Calculated properties

* Mg2Zn3S4Se (Imm2): PET-OMat-S (machine-learned potential) (remark: without LO-TO splitting) ω_max(Γ) 396 cm⁻¹
* orthorhombic ZnCuCl3 (Cmc2_1): PET-MAD-S 1.6+D3(BJ) (machine-learned potential) (remark: without LO-TO splitting) ω_max(Γ) 315 cm⁻¹
* Mg2GeSiN4 (I-4): PBEsol (remark: without LO-TO splitting) ω_max(Γ) 807 cm⁻¹
* rhombohedral SrNa4P2 (R-3m): PBEsol (remark: without LO-TO splitting) ω_max(Γ) 258 cm⁻¹
* trigonal ordered Rb0.5K0.5CdAs (P-3m1): BEEF-vdW (remark: without LO-TO splitting) ω_max(Γ) 166 cm⁻¹
* cubic ZnTiF6 (zinc hexafluorotitanate) (Fm-3m): r2SCAN (remark: without LO-TO splitting) ω_max(Γ) 682 cm⁻¹
* RbAgAlF6 (C2): r2SCAN (remark: without LO-TO splitting) ω_max(Γ) 618 cm⁻¹
* rhombohedral Zn3PbSe2Te2 (R3m): PET-OMat-S (machine-learned potential) (remark: without LO-TO splitting) ω_max(Γ) 188 cm⁻¹
* SrMg2Y (Fm-3m): HSE06 (remark: without LO-TO splitting) ω_max(Γ) 194 cm⁻¹
* monoclinic ordered FrCs1.5Na0.5H3 (Cm): r2SCAN (remark: without LO-TO splitting) ω_max(Γ) 767 cm⁻¹
* wurtzite AlAs (P63mc): r2SCAN (remark: without LO-TO splitting) ω_max(Γ) 365 cm⁻¹; vs lab value: AlAs (zinc blende, F-43m): highest zone-centre phonon = 363 cm⁻¹ (Raman)
* rhombohedral V2C (divanadium carbide) (R-3m): PBEsol (remark: without LO-TO splitting) ω_max(Γ) 739 cm⁻¹